Simulation summary

We ran SevenNet-0 (machine-learned potential) on Ti6BSi2 [P-62m] and found that its ΔH_f is -0.72 eV atom⁻¹.
When NbZrN2 [P-6m2] is calculated with GGA-PBE, the ΔH_f is -1.40 eV atom⁻¹.
When NiCuAl2 [P4/mmm] is calculated with r²SCAN (remark: doubtful: it includes the strain energy of another functional's geometry), the ΔH_f is -0.48 eV atom⁻¹.
We ran GGA-PBE on GeBiSbSe4 [I-4m2] and found that its ΔH_f is -0.20 eV atom⁻¹.
When VTiSi [F-43m] is calculated with r²SCAN (remark: doubtful), the ΔH_f is 0.24 eV atom⁻¹.
When Nb2CGe MAX phase is calculated with LAK (remark: doubtful: it includes the strain energy of another functional's geometry), the ΔH_f is -0.56 eV atom⁻¹.
We ran GGA-PBEsol on M'-YTaO4 [P2/c] and found that its ΔH_f is -3.36 eV atom⁻¹. In experiments on it, the formation enthalpy is -2067 kJ/mol (M' monoclinic, powder, 298 K, oxide melt solution calorimetry with literature oxide enthalpies).
When Ta2O5 [Pmmn] is calculated with LAK (remark: doubtful: it includes the strain energy of another functional's geometry), the ΔH_f is -3.21 eV atom⁻¹. In experiments on Ta2O5 (β), the formation enthalpy is -489 kcal/mol (powder, 298.15 K, combustion bomb calorimetry).
We ran rSCAN on Pb6SnTe7 [R-3] (remark: doubtful: it includes the strain energy of another functional's geometry) and found that its ΔH_f is -0.46 eV atom⁻¹.
When LaLuAl2O6 [P-3m1] is calculated with r²SCAN, the ΔH_f is -3.39 eV atom⁻¹.
When La4Pb3 [I-43d] is calculated with GGA-PBEsol, the ΔH_f is -0.64 eV atom⁻¹. Experimentally, it has a formation enthalpy of -489 kJ/mol (give or take 0.022, at 300 K, by direct isoperibol calorimetry).
We ran GGA-PBE on TiSi2O6 [C222] (remark: doubtful: it includes the strain energy of another functional's geometry) and found that its ΔH_f is -2.78 eV atom⁻¹.
When SrAu5 [P6/mmm] is calculated with GGA-PBE (remark: doubtful: it includes the strain energy of another functional's geometry), the ΔH_f is -0.44 eV atom⁻¹.
When Nb2Se5 [Pbam] is calculated with r²SCAN, the ΔH_f is -0.56 eV atom⁻¹.
When LuVCd [Fmm2] is calculated with GGA-PBEsol, the ΔH_f is 0.16 eV atom⁻¹.
We ran vdW-DF-cx on In2GaAsSb2 [C2/m] (ordered C2 structure with 50% unlike-atom pairs) and found that its ΔH_f is -0.01 eV atom⁻¹.
When Ba2MnHgS4 [P4/mmm] is calculated with PET-OMat-S (machine-learned potential), the ΔH_f is -1.20 eV atom⁻¹.
We ran GGA-PBEsol on BaTl2 [P6/mmm] (remark: doubtful: it relaxed to a cell whose proportions differ from the given one's by over 8%) and found that its ΔH_f is -0.38 eV atom⁻¹.
We ran PBE+U on LiPdCoF6 [P42nm] and found that its ΔH_f is -2.21 eV atom⁻¹.
When Sc2ZrNbAg4 [Pmm2] is calculated with DFT-LDA, the ΔH_f is -0.06 eV atom⁻¹.
When Ga2MnSi [Fm-3m] is calculated with GGA-PBEsol (remark: not the ground state), the ΔH_f is 0.34 eV atom⁻¹.
When RhCoAl2 [C2/m] is calculated with GGA-PBE (remark: not the ground state; doubtful: it includes the strain energy of another functional's geometry), the ΔH_f is -0.47 eV atom⁻¹.
We ran GGA-PBEsol on NbReS2Se2 [P-6m2] (remark: doubtful: it includes the strain energy of another functional's geometry) and found that its ΔH_f is -0.60 eV atom⁻¹.
We ran DFT-LDA on ordered Si0.5Ge2.5N4 [Pm] and found that its ΔH_f is -0.64 eV atom⁻¹.